When the Ti-Al compound Ti3Al7 (C2/m) ((001) in-plane biaxial strain of -3.6%, no out-of-plane cell relaxation) is calculated with PET-OMAD-S (machine-learned potential), the ΔE vs. the undeformed cell is 34.73 meV/atom and the direction-averaged in-plane stress σip (positive for tension) is -10.97 GPa.
We ran r²SCAN on RuWO5 (ruthenium tungsten oxide) (Amm2) and found that its DOS near EF (about ±0.2 eV) is 0.235 states/eV per atom.
When CuBSi4N4 (P-43m) is calculated with GGA-PBEsol, the E_f is 1.2 eV/atom.
We ran r²SCAN on TiTe3Se (Ama2) and found that its θD^el is 214.5 K.
When tetrataenite (NiFe) is calculated with r²SCAN, the E_f is -0.1 eV/atom.
When rutile MgF2 (P42/mnm) is calculated with PBEsol+D3, the atomic volume is 11 Å³ per atom. Experimentally, it has a volume of 10.88 Å³/atom (diffraction).
When Sn2Te3 (tin telluride) (R-3m) (ε_biax = -1.5% in the (0001) plane) is calculated with r2SCAN+rVV10 (remark: doubtful: it relaxed to a cell whose proportions differ from the given one's by over 8%), the DOS near EF (about ±0.2 eV) is 0.192 states/eV per atom, the ΔE vs. the undeformed cell is 4.109 meV/atom and the direction-averaged in-plane stress σip (positive for tension) is -1.383 GPa.
When MoCoGe (molybdenum cobalt germanide) (Pnma) is calculated with GGA-PBEsol, the DOS near EF (about ±0.4 eV) is 0.934 states/eV per atom.
When MoSn3S5Se3 (Cm) is calculated with SevenNet-0 (machine-learned potential), the lowest zone-center optical phonon frequency (negative if imaginary) is 36.59 cm⁻¹.
We ran HSE06+D3 on C4H4O2 (P-1) and found that its distance from O to its farthest first-shell neighbor is 1.235 Å.
We ran mBEEF on HfP2O6F2 (P-3m1) and found that its computed bandgap is 5.5 eV.
When Ta2SnO6 (tantalum tin oxide) (C2/c) is calculated with GLLB-SC, the computed lowest direct band-gap energy E_dir is 3.313 eV.
When ordered PbCdS0.5Te1.5 (C2/m) is calculated with SOGGA, the computed bandgap is 0.0 eV.
We ran PET-OMat-S (machine-learned potential) on Hf4AuGeC2 (P-6m2) (+3% biaxial strain in the (0001) plane) and found that its atomic volume is 17 Å³ per atom.
When Sc2Se2Te (Immm) (+1% biaxial strain in the (001) plane) is calculated with r²SCAN, the electron band mass is 0.61 m_e.
When the Sr-Pb-Bi compound SrPbBi2 (P4/mmm) is calculated with HSE (remark: without LO-TO splitting), the maximum zone-center phonon frequency (no LO-TO splitting) is 121 cm⁻¹.
When the Y-Ag-Hg compound Y4Ag3Hg (P4/mmm) is calculated with PET-MAD-S 1.6 (machine-learned potential) (remark: without LO-TO splitting), the maximum zone-center phonon frequency (no LO-TO splitting) is 156 cm⁻¹.
When In3PAs2 (Pm) (Pm atomic arrangement with 44% mixed pairs) is calculated with r²SCAN, the E_f is -0.4 eV/atom.
We ran r2SCAN+rVV10 on Co3PtSe4S4 (C2/m) and found that its average of the 6 shortest interatomic distances from the Pt site is 2.411 Å.
We ran r²SCAN on C15 TaV2 (Fd-3m) and found that its mass density is 10.49 g cm⁻³, its average nearest-neighbor distance is 2.655 Å, its cell length a is 7.101 Å and its average of the 6 shortest interatomic distances from the V site is 2.510 Å. Measurements on TaV2 (Fd-3m) find a = 7.16 Å (diffraction).
We ran TPSS on RaAs2O6 (P-31m) (uniaxial strain ε = +0.8% along [1-100]) and found that its computed bandgap is 3.6 eV.
When Mg2La2Sb2As (I4/mmm) is calculated with HSE, the incompressibility is 54 GPa.
We ran mBEEF on HfVO4 (C2/m) (remark: doubtful: it includes the strain energy of another functional's geometry) and found that its E_f is -3.2 eV/atom.
We ran GGA-PBEsol on Ti2Ir4Ni2B (titanium iridium nickel boride) (I4/mmm) and found that its mass density is 14.39 g cm⁻³, its average nearest-neighbor distance is 2.151 Å, its cell length a is 5.556 Å, its unit cell dimension c is 7.421 Å and its Ir-site bond distance averaged over the first neighbor shell is 2.034 Å.